{"formula": "Ca₃CdO₄", "sg": "Cmmm, no. 65", "case": "uniaxially strained by -0.5% along [100]", "xc": "r²SCAN", "energy relative to the unstrained structure [meV/atom]": 0.227, "uniaxial stress σ (positive in tension) [GPa]": -0.896}
{"formula": "Ge₃N₈Si₃", "sg": "P6̄, no. 174", "case": "biaxially strained by -1% in the (0001) plane", "xc": "GGA-PBE", "electron effective mass m* [m0]": 0.37}
{"formula": "Hg2BrI", "sg": "I4mm", "case": "+3% biaxial strain in the (110) plane", "xc": "GGA-PBEsol", "lattice strain Δd/d0 of the (110) planes [%]": -1.472}
{"formula": "anticotunnite sodium sulfide", "xc": "GGA-PBEsol", "electron effective mass m* [m0]": 0.25}
{"formula": "Zn3Sb2", "sg": "Pn-3m", "xc": "GGA-PBEsol", "cell volume per atom [Å³/atom]": 24}
{"formula": "Al6P5As", "sg": "P3m1", "xc": "GFN1-xTB (tight binding)", "incompressibility [GPa]": 69}
{"formula": "MoTe₄W", "case": "2D form", "xc": "HSE06@PBE", "IP [eV]": 4.9}
{"formula": "AsCaIn₂P", "sg": "P6₃mc, no. 186", "xc": "SevenNet-0 (machine-learned potential)", "elastic stiffness c44 [GPa]": 19.38}
{"formula": "PdAu", "sg": "R-3m", "xc": "PET-MAD-S 1.6 (machine-learned potential)", "cell volume per atom [Å³/atom]": 16}
{"formula": "Ge₈Si₅Sn₃", "sg": "Pmm2, no. 25", "xc": "PET-MAD-S 1.6 (machine-learned potential)", "Voigt–Reuss–Hill shear modulus [GPa]": 38.34, "E_Hill [GPa]": 96.32, "Hill-averaged Poisson ratio": 0.256, "empirically estimated Vickers hardness [GPa]": 5.790, "longitudinal wave speed cL in a polycrystal [km/s]": 5.007, "speed of sound (shear waves, polycrystal) [km/s]": 2.867}
{"formula": "MgSe₂Zn", "sg": "P6₃mc, no. 186", "case": "biaxially strained by +2.4% in the (0001) plane", "xc": "DFT-LDA", "lattice strain Δd/d0 of the (0001) planes [%]": -1.858}
{"formula": "indium(I) sulfide (In₂S)", "sg": "Pn3̄m, no. 224", "xc": "rSCAN", "remark": "doubtful: it includes the strain energy of another functional's geometry", "ΔEf [eV/atom]": 0.4}
{"formula": "TiVCN", "sg": "P4/mmm", "case": "on the lattice of TiNbCN", "xc": "WC", "lowest ω_opt(Γ) (< 0 if imaginary) [1/cm]": 209.1}
{"formula": "HfNCl", "sg": "R-3m", "case": "+0.8% biaxial strain in the (0001) plane", "xc": "PBE+D3(BJ)", "cell volume per atom [Å³/atom]": 17}
{"formula": "moschelite (HgI)", "sg": "I4/mmm", "case": "+1.5% uniaxial strain along [100], other dimensions held", "xc": "rev-vdW-DF2", "remark": "doubtful", "hole effective mass mh* harmonically averaged over directions [m0]": 0.577}
{"formula": "GeO₂Sn", "sg": "P4mm, no. 99", "xc": "PBE0@PBE", "calculated VBM–CBM gap [eV]": 2.0}
{"formula": "wurtzite ZnS", "sg": "P63mc", "case": "-2% uniaxial strain along [11-20]", "xc": "GGA-PBEsol", "average lateral strain [%]": 0.584}
{"formula": "IrO₈RuSr₄", "sg": "C2/m, no. 12", "xc": "r²SCAN", "calculated VBM–CBM gap [eV]": 0.0}
{"formula": "EuO", "sg": "Fm-3m", "case": "-0.5% uniaxial strain along [111]", "xc": "DFT-LDA", "remark": "doubtful", "electronic DOS in a window of about ±0.2 eV centered on the Fermi energy [states/eV per atom]": 0.758, "spin polarization near EF [%]": 82.17}
{"formula": "WRuIr2O8", "sg": "Cmmm", "case": "-1% biaxial strain in the (100) plane", "xc": "r²SCAN", "electronic DOS in a window of about ±0.4 eV centered on the Fermi energy [states/eV per atom]": 0.329, "energy relative to the unstrained structure [meV/atom]": 4.736, "mean in-plane stress (negative in compression) [GPa]": -6.754}
{"formula": "B20 CoSi", "sg": "P213", "xc": "PW91", "cell volume per atom [Å³/atom]": 11}
{"formula": "GeSb₄SnTe₈", "sg": "R3̄m, no. 166", "case": "+1.6% [112̄0] uniaxial strain, lateral dimensions fixed", "xc": "DFT-LDA", "calculated VBM–CBM gap [eV]": 0.2}
{"formula": "SiGe", "sg": "P-6m2", "case": "-1% biaxial strain in the (10-10) plane", "xc": "DFT-LDA", "remark": "without LO-TO splitting", "highest-frequency Γ mode without LO–TO splitting [1/cm]": 485, "experimental value": "Si0.5Ge0.5 (diamond-type random alloy, Fd-3m): highest zone-centre phonon 490 cm⁻¹ (film, 300 K, Raman scattering)"}
{"formula": "berlinite aluminum phosphate", "case": "under +4.5% shear between [0001] and [112̄0]", "xc": "HSE06@PBE", "calculated minimum direct band gap [eV]": 7.517}